Calculations on CIn6N2 (C2/m) with r2SCAN yield a mean atomic volume of 17.3 Å³ per atom.
Calculations on zircon-type O4PSc (I41/amd) with PBEsol yield a mean atomic volume of 10.5 Å³ per atom. In experiments on it, the volume is 10.43 Å³/atom (diffraction).